DFT results

compound & space group & system & experiment & theory & remark & result \\
\hline
PtZrS$_{4}$ & P2/m & -4.5% [010] uniaxial strain, lateral dimensions fixed & - & PBEsol & doubtful & m$_{e}$* 0.33 m0 \\
MgO & Fm-3m & - & band gap 7.77 eV (reflectance) & HSEsol & - & computed bandgap 6.1 eV \\
Al$_{8}$YK & C2/m & - & - & LDA & - & atomic volume 20 Å3/atom \\
AlCo$_{2}$Ti & P4/mmm & -1.6% [001] uniaxial strain & - & SevenNet-0 (machine-learned potential) & - & lowest zone-centre optic mode frequency (negative when imaginary) 119.9 cm^-1 \\